First-principles data

DFT-r2SCAN gives orthorhombic NpScO3 (space group Pnma, orthorhombic) a calculated direct band gap of 1.75 eV and a bandgap calculated with spin–orbit coupling (SOC) of 1.39 eV.
DFT-HSE06 predicts that monoclinic CeKSiS4 (space group P2_1/m, monoclinic) has a calculated direct band gap of 3.29 eV. In experiments on it, the optical gap is 2.68 eV (powder, diffuse reflectance).
DFT-HSE06 gives LaAgOS (space group P4bm) a calculated direct band gap of 2.71 eV and a bandgap calculated with spin–orbit coupling (SOC) of 2.69 eV.
DFT-HSE06 gives tetragonal CsBCl4 (space group P4_2/nmc, tetragonal) a calculated direct band gap of 6.76 eV and a bandgap calculated with spin–orbit coupling (SOC) of 6.75 eV.
DFT-r2SCAN gives trigonal SnZnSrF6 (space group P312, trigonal) a calculated direct band gap of 4.19 eV and a bandgap calculated with spin–orbit coupling (SOC) of 3.79 eV.
DFT-r2SCAN gives trigonal ordered Ba1.5Sr0.5TcN3 (space group P-3m1, trigonal) a calculated direct band gap of 1.70 eV.
r²SCAN+rVV10 predicts that triclinic C12H16Cl2O3S (space group P-1, triclinic) has a calculated direct band gap of 4.33 eV.
DFT-HSE06 predicts that monoclinic SrB2Se4 (space group P2_1/c, monoclinic) has a calculated direct band gap of 3.10 eV and a bandgap calculated with spin–orbit coupling (SOC) of 3.08 eV.
DFT-HSE06 predicts that triclinic C36H30N4 (space group P-1, triclinic) has a calculated direct band gap of 1.06 eV and a bandgap calculated with spin–orbit coupling (SOC) of 1.03 eV.
DFT-HSE06 predicts that trigonal UInRbCl6 (space group P-31c, trigonal) has a calculated direct band gap of 2.96 eV.
DFT-HSE06 gives monoclinic PrCsSiTe4 (space group P2_1/m, monoclinic) (remark: 4f levels left out) a calculated direct band gap of 1.78 eV, a bandgap calculated with spin–orbit coupling (SOC) of 1.46 eV and a calculated Eg^dir (with SOC) of 1.63 eV.
DFT-r2SCAN predicts that cubic GeV4Se4S4 (space group F-43m, cubic) has a calculated direct band gap of 0.37 eV.
DFT-HSE06 gives rhombohedral AgRbB2Cl8 (space group R-3, rhombohedral) a calculated direct band gap of 5.92 eV and a bandgap calculated with spin–orbit coupling (SOC) of 5.73 eV.
DFT-HSE06 predicts that monoclinic C2HO2Br3 (space group C2/c, monoclinic) has a calculated direct band gap of 4.83 eV and a bandgap calculated with spin–orbit coupling (SOC) of 4.72 eV.
r²SCAN+rVV10 predicts that KH2ICl8 (space group P-1) has a calculated direct band gap of 2.31 eV and a bandgap calculated with spin–orbit coupling (SOC) of 2.04 eV.
DFT-HSE06 gives monoclinic DyNd2Tl3Se6 (space group C2/m, monoclinic) (remark: 4f levels left out) a calculated direct band gap of 2.25 eV, a bandgap calculated with spin–orbit coupling (SOC) of 1.62 eV and a calculated Eg^dir (with SOC) of 2.09 eV.
DFT-HSE06 predicts that monoclinic VMgBaF7 (space group P2_1/c, monoclinic) has a calculated direct band gap of 3.66 eV.
r²SCAN+rVV10 predicts that rhombohedral AcCaAsTe (space group R3m, rhombohedral) has a calculated direct band gap of 1.66 eV and a bandgap calculated with spin–orbit coupling (SOC) of 1.01 eV.
DFT-HSE06 gives monoclinic BiTlP2S6 (space group P2_1, monoclinic) a calculated direct band gap of 2.71 eV, a bandgap calculated with spin–orbit coupling (SOC) of 1.88 eV and a calculated Eg^dir (with SOC) of 2.05 eV. In experiments on it, the optical gap is 1.81 eV (at 298 K, by diffuse reflectance) and the band gap is 1.81 eV (optical).
DFT-HSE06 gives triclinic C12H9ClN2O4 (space group P-1, triclinic) a calculated direct band gap of 3.52 eV and a bandgap calculated with spin–orbit coupling (SOC) of 3.45 eV.
GW (G0W0@r²SCAN) predicts that monoclinic AgAsSe3F6 (space group C2/m, monoclinic) has a calculated direct band gap of 3.55 eV, a quasiparticle renormalization factor Z at the VBM of 0.78, a quasiparticle renormalization factor Z at the CBM of 0.79, a bandgap calculated with spin–orbit coupling (SOC) of 3.50 eV and a calculated Eg^dir (with SOC) of 3.53 eV.
DFT-HSE06 predicts that tetragonal RhAlCdS4 (space group P4_122, tetragonal) has a calculated direct band gap of 2.95 eV and a bandgap calculated with spin–orbit coupling (SOC) of 2.63 eV.
DFT-HSE06 predicts that monoclinic C5H9NO (space group P2_1/c, monoclinic) has a calculated direct band gap of 6.17 eV and a bandgap calculated with spin–orbit coupling (SOC) of 6.03 eV.
r²SCAN+rVV10 gives trigonal SnGd2At2 (space group P-3m1, trigonal) a calculated direct band gap of 0.18 eV and a bandgap calculated with spin–orbit coupling (SOC) of 0.00 eV.